Lattice constant a, by material and method

α-Ti3SiC2
- calculated, LDA: 3.021 Å
- calculated, HSE06: 3.048 Å
- calculated, PBE0: 3.047 Å
- calculated, r2SCAN: 3.067 Å
- calculated, PBE: 3.073 Å
- measured: 3.067 Å (312 MAX phase)

rutile VO2
- calculated, PBE: 4.588 Å
- calculated, LDA: 4.534 Å
- calculated, r2SCAN: 4.54 Å
- calculated, PBEsol: 4.539 Å
- measured: 4.556 Å (rutile, high-temperature form)

heazlewoodite-type Ni3Se2
- calculated, PBE: 6.044 Å
- calculated, PBEsol: 5.942 Å
- calculated, r2SCAN: 5.978 Å
- measured: 6.028 Å (single crystal, single-crystal X-ray diffraction)
- measured: 6.015 Å (diffraction)
- measured: 6.029 Å (diffraction)
- measured: 6.03 Å (α, heazlewoodite type, X-ray diffraction)

LuNi2B2C (I4/mmm)
- calculated, HSE06: 3.467 Å
- calculated, r2SCAN: 3.439 Å
- calculated, PBE: 3.472 Å
- calculated, AM05: 3.429 Å
- calculated, LDA: 3.402 Å
- measured: 3.464 Å (diffraction)
- measured: 3.463 Å (298 K)

rock-salt ScAs (Fm-3m)
- calculated, PBEsol: 5.413 Å
- calculated, r2SCAN: 5.482 Å
- calculated, PBE: 5.489 Å
- measured: 5.464 Å (diffraction)
- measured: 5.49 Å (rock-salt)
- measured: 5.487 Å (NaCl type)
- measured: 5.464 Å (rock salt (NaCl-type), 300 K, powder XRD)

K4Au7Ge2 (R-3m)
- calculated, r2SCAN: 6.508 Å
- measured: 6.411 Å (diffraction)

C15 LuCo2
- calculated, PBE: 7.078 Å
- calculated, PBEsol: 6.949 Å
- measured: 7.123 Å (C15 Cu2Mg type)

CeAl4 (I4/mmm)
- calculated, PBEsol: 4.187 Å
- measured: 4.37 Å (body-centred tetragonal)
- measured: 4.374 Å (D1_3 type, body-centred tetragonal, X-ray diffraction)

BaTiF6 (R-3m)
- calculated, r2SCAN: 7.396 Å
- calculated, HSE06: 7.452 Å
- measured: 7.368 Å (BaSiF6 type)
- measured: 7.368 Å (single crystal, single-crystal X-ray diffraction)

Cr3PdN (Pm-3m)
- calculated, r2SCAN: 3.806 Å
- measured: 3.889 Å (experimental column of Table 9.1)

Th2Zn (I4/mcm)
- calculated, r2SCAN: 7.656 Å
- measured: 7.6 Å (CuAl2 type (C16), X-ray powder diffraction)
- measured: 7.62 Å (C16)
- measured: 7.614 Å (C16)

trirutile-type MgTa2O6
- calculated, HSE06: 4.723 Å
- calculated, PBE0: 4.722 Å
- calculated, r2SCAN: 4.724 Å
- calculated, PBEsol: 4.728 Å
- calculated, LDA: 4.683 Å
- measured: 4.71 Å (tetragonal, FeTa2O6 type)
- measured: 4.714 Å (300 K, powder X-ray diffraction)